According to r²SCAN, Cs2Zn2SbP (space group P-6m2) (P-6m2 order with 50% unlike pairs) has an E_form of -0.49 eV atom⁻¹. According to r²SCAN, cubic SnHf3 (space group Pm-3n, No. 223) has a Poisson's ratio (Voigt–Reuss–Hill average) of 0.339, a longitudinal sound velocity vl (polycrystalline) of 3.725 km s⁻¹, a vt (polycrystal) of 1.839 km s⁻¹ and an elastic Debye temperature θD of 221.0 K. According to r²SCAN, triclinic HgZn4SeTe4 (space group P1, No. 1) has an electron band mass of 0.09 m_0. At the GGA-PBEsol level, HfTaMo2O8 (space group C2/m) shows a mean atomic volume of 11.8 A^3/atom. At the r²SCAN level, trigonal GaInY2C2O2 (space group P3m1, No. 156) shows a hole effective mass mh* harmonically averaged over directions of 0.568 m_0, a Voigt–Reuss–Hill shear modulus of 81.59 GPa, a Young's modulus (Voigt–Reuss–Hill average) of 206.3 GPa, a C11 of 275.1 GPa and a C12 of 78.79 GPa. At the HLE17 level, Zn3SeTe2 (space group C222) shows an electron band mass of 0.09 m_0. According to GGA-PBEsol, tetragonal MnInAgTe2 (space group I-4m2, No. 119) has a density ρ of 6.773 g cm⁻³, a mean nearest-neighbour (NN) spacing of 2.912 angstrom, a cell length a of 4.203 angstrom, a unit-cell edge length c of 14.79 angstrom and a ⟨dNN⟩ (In site, 8-fold coordination) of 3.535 angstrom. According to r2SCAN+rVV10, triclinic ordered SnSe0.25S0.75 (space group P-1, No. 2) has a mean atomic volume of 24.9 A^3/atom. According to vdW-DF2, tetragonal WTiGe (space group P4/nmm, No. 129) (remark: doubtful: it includes the strain energy of another functional's geometry) has an E_form of -0.03 eV atom⁻¹. At the GGA-PBEsol level, CsICl6 (space group R-3) shows a mean atomic volume of 30.6 A^3/atom. At the HSE06+D3(BJ) level, C26H12Cl4GaSe14 (space group P21/m) (remark: doubtful: the average over energy may be far from the value at the Fermi level itself, and can even change the other way) shows a N(E) within ~0.4 eV of EF of 0.043 states/eV per atom. At the r²SCAN level, TiRuO4 (space group C2/m) shows a mean atomic volume of 12.4 A^3/atom. At the r²SCAN level, Ag2Al2STe3 (space group P1) (P1 order with 42% unlike pairs) shows an electron band mass of 0.18 m_0. At the SevenNet-0 (machine-learned potential) level, tetragonal distrontium iridium tetroxide (space group P4/mmm, No. 123) shows a bulk modulus B0 of 57 GPa. As measured, Sr2IrO4 (I41/acd) has a bulk modulus of 162 GPa (20 K, synchrotron powder XRD in a diamond anvil cell with helium). According to r²SCAN, tetragonal Au3RhTiHf (space group P4mm, No. 99) has a mean atomic volume of 17.0 A^3/atom. According to GGA-PBEsol, orthorhombic WV3Ge8 (space group Immm, No. 71) has an E_form of -0.20 eV atom⁻¹.